Calculated properties

[r2SCAN+rVV10] ZnRb4P2 (R-3m, #166): crystallographic density Dx = 2.97 g cm⁻³, formation energy ΔEcp relative to the most competing phases = -83 meV atom⁻¹, energy of cohesion = 2.22 eV per atom
[r2SCAN, Reuss's bound at 300 K] AlCrVTi (F-43m, #216): r2SCAN Reuss-averaged bulk modulus at room temperature = 116.9 GPa
[r2SCAN] Al3CuNiGe (R3m, #160), (0001) face, without spin polarization: surface energy per unit area = 1.20 J/m2
[r2SCAN+rVV10] V7SbO20 (P1, #1), (1-10) face: surface energy per unit area = 0.62 J/m2
[r2SCAN] Ti3SiC2 (P63/mmc): shear modulus = 148 GPa, modulus of elasticity = 354 GPa [measured: shear modulus = 139 GPa, Young's modulus = 322 GPa]
[phonons alone in r2SCAN, at 300 K] Cu2KSe2 (I4/mmm, #139), spin-orbit: if heavy: ρph(300 K) from r2SCAN with any SOC correction = 46.53 μΩ-cm, electron MFP at room temperature (r²SCAN, incl. SOC correction if any) = 5.4 nm
[r2SCAN] CsBaSb (P4/nmm), (102) surface: surface energy per unit area = 0.27 J/m2
[r2SCAN+rVV10] AlInO3 (P63/mmc, #194), (21-30) face: surface energy per unit area = 1.65 J/m2
[r2SCAN] ThBa6O8 (Fm-3m, #225): r2SCAN-calculated ε_inf = 3.57
[HSE06+D3] InS (P-3m1): magnetic moment = 0.00 Bohr magnetons per atom
[r2SCAN] ZrLu3N4 (Cmmm, #65): bulk modulus = 208 GPa
[r2SCAN] K (P63/mmc, #194), (010) face: electron work function = 2.35 eV [measured: K (Im-3m): work function = 2.3 eV]
[evGW0] Ga8Te7Se5 (P1, #1): computed bandgap = 2.46 eV
[HSE06] GaZn2LiO4 (I-42m, #121): computed bandgap = 3.60 eV
[r2SCAN, intrinsic part, bands filled at 300 K] Sb4As3Se (Pm): unconventional spin Hall conductivity (r²SCAN, spin polarisation along the spin flow) = 348 ħ/e S/cm, spin Hall conductivity (r2SCAN) = 256 ħ/e S/cm
[perturbation theory (r2SCAN)] AuAlTe2 (I-42d), temperature: 600, bands: hse06, carriers: holes, doping: 19: AMSET input high-frequency relative permittivity = 10.4
[PBEsol, with independent particles] Re4CaB4 (P42/n, #86), gap: HSE06: film thickness required to reach an optical density of 3 at 193 nm = 50 nm, real part of the film's complex refractive index at 193 nm = 1.93, optical constant k of the film at 193 nm = 2.11
[r2SCAN+U] quadruple perovskite Sn4Cu3SrO12: magnetic moment = 0.15 Bohr magnetons per atom
[r2SCAN] scheelite-type ScLiF4: r2SCAN-calculated ε_inf = 2.44
[AMSET without the carriers' screening of phonons (r2SCAN's bands fitted to HSE06's, with spin-orbit coupling)] Ag2MgGeTe4 (I-42m), temperature: 900, bands: hse06, carriers: holes, doping: 19: AMSET-calculated hole mobility μh at 900 K = 30 cm²/Vs, hole drift mobility along the second-best axis at T = 900 K from AMSET = 32 cm²/Vs, POP share of the total hole scattering rate at 900 K (pure crystal) = 90 %, intrinsic hole–polar-phonon scattering rate at 900 K = 77.3 per ps, μh (p = 10¹⁹ cm⁻³, 900 K, AMSET) = 25 cm²/Vs, p-type conductivity at p = 10¹⁹ cm⁻³ and 900 K (AMSET) = 40 S/cm
[r2SCAN] Zr3B2N2 (P-6m2): atomic volume = 11.3 A^3/atom
[HSE06] WO3 (P6cc, #184): computed smallest valence-to-conduction band separation at the same k-point = 3.14 eV, crystallographic density Dx = 6.76 g cm⁻³, formation energy ΔEcp relative to the most competing phases = 9 meV atom⁻¹ [measured: WO3 (P21/c): smallest direct gap = 3.5 eV (direct optical gap, photoelectrochemical), density = 7.1369 g/cm³ (specific gravity)]
[r2SCAN] Ni10Ge2SbO16 (R-3m, #166): largest local moment = 1.59 μB, magnetization = 0.30 T, absolute spin polarisation at the Fermi level = 28 %, energetic preference for ferromagnetism over the lowest-lying alternative ordering = -51 meV per magnetic atom
[r2SCAN] NiSrSi3 (I4mm, #107), spin-orbit: if heavy: ρph(300 K) along the best-conducting direction (r2SCAN, SOC-corrected where applicable) = 16.67 μΩ-cm, ratio of worst-direction to best-direction resistivity in r2SCAN, after any SOC correction = 1.93, resistivity due to phonon scattering at 77 K, calculated with Ziman's formula = 2.07 μΩ-cm, temperature coefficient of the phonon-limited resistivity at room temperature (r2SCAN, with any spin-orbit correction) = 0.394 % per K, electron Drude lifetime τD at room temperature from r2SCAN, with spin–orbit correction if any = 10.4 fs, plasma energy ħω_p calculated with r2SCAN, including any SOC shift = 4.86 eV